{"compound": "Cs2BeF4", "space_group": "P2_1/c", "method": "r2SCAN", "volume per atom [Å3/atom]": 20.4}
{"compound": "InSb2Se4Br", "space_group": "C2/m", "method": "r²SCAN+rVV10", "volume per atom [Å3/atom]": 27.7, "lab value": "volume = 27.35 Å³/atom (293 K, diffraction)"}